Computed values

| Crystal | Space group | Method | Result | experiment |
|---|---|---|---|---|
| C2 Ti1 V1 | P4/mmm | PET-OMAD-S (machine-learned potential) | G_VRH 171.1 GPa; polycrystalline Young's modulus (Hill) 419.1 GPa; elastic stiffness coefficient c11 478.8 GPa; elastic stiffness coefficient c12 176.4 GPa; elastic stiffness coefficient c13 102.3 GPa; elastic stiffness coefficient c33 561.9 GPa | - |
| Al1 Ga2 N3 | I-4m2 | PET-OMAD-S (machine-learned potential) | cell volume per atom 11.1 A^3/atom | - |
| C1 Mo1 Si1 W1 | P3m1 | AM05 | cell volume per atom 12.3 A^3/atom | - |
| Mg3Sb2 | C2/m | GGA-PBEsol | K0 45 GPa | Mg3Sb2 (trigonal CaAl2Si2-type, P-3m1): bulk modulus 38 GPa (300 K, equation of state fit to powder XRD) |